Calculated properties

La2CI2 (No. 164) by BEEF-vdW => m_h* (harmonic average over directions) 1.762 m_e, VRH shear modulus G 10.00 GPa, Hill Young's modulus E_H 26.14 GPa, C11 68.12 GPa, C12 26.88 GPa
Zr3Ni4 (No. 139) by r2SCAN+rVV10 => DOS within ~0.2 eV of E_F 0.821 states/eV per atom
Pb2CdSn3S6 (No. 12), uniaxially strained by -2% along [100] by PET-OMAD-S (machine-learned potential) => E_strain 2.239 meV atom⁻¹, tension-positive uniaxial stress -1.480 GPa
Sc8ZrN6 (R-3), at 3 GPa by hybrid DFT (HSE06) => DOS within ~0.4 eV of E_F 0.262 states/eV per atom
MnGeO3 (R32) by hybrid DFT (HSE06) (remark: not the ground state) => average volume per atom 10 Å^3/atom [experiment: MnGeO3 (Pbca): volume = 12.07 Å³/atom (diffraction)]
DyIrInGa4 (No. 123) by DFT (PBEsol) => density ρ 9.603 g/cc, average nearest-neighbour interatomic distance 2.684 Å, a 4.381 Å, cell length c 6.742 Å, average distance from the Dy site to its 14 nearest neighbors 3.082 Å
Ge2In2S5 (P-3m1) by r2SCAN+rVV10 => m_h* (harmonic average over directions) 0.636 m_e
Ta4FeP (P4/mcc), +2.4% biaxial strain in the (001) plane, other dimensions held by DFT (PBEsol) => R at 589 nm 57.29 %, optical constant n at 589 nm 4.445, extinction coefficient at 589 nm 3.462, optical constant n at 193 nm 1.821, extinction coefficient at 193 nm 2.700
TFE (C2F4) (No. 14), at 6 gigapascals by HSE06+D3 => calculated energy band gap 7.0 eV
Ti5Hf (No. 38) by DFT (r2SCAN) => average volume per atom 18 Å^3/atom
Ba2MnNbO6 (No. 225), AFM, alternating (001) planes by DFT (PBEsol) => net magnetization 0.0 μB per atom
La3In3Si (No. 44) by mBEEF (remark: doubtful: the average over energy may be far from the value at the Fermi level itself, and can even change the other way) => DOS within ~0.2 eV of E_F 0.753 states/eV per atom
Li4HF3 (No. 221), uniaxially strained by -1.5% along [111] by DFT (PBEsol) => average volume per atom 8 Å^3/atom
Co8NiAg (No. 156), biaxially strained by +3% in the (11-20) plane by DFT (PBEsol) => average volume per atom 11 Å^3/atom
fcc Ar (Fm-3m) by HSE06+D3 => bulk modulus B 1 GPa [experiment: bulk modulus = 2.7 GPa (fcc)]
Sc2TiPd (No. 123), constrained to the Sc2ZrPd lattice by DFT (r2SCAN) => C44 43.22 GPa, ν_VRH 0.288, v_L (polycrystal) 4.787 km/s, shear sound speed (polycrystalline) 2.613 km/s, Debye characteristic temperature from elastic data 315.4 K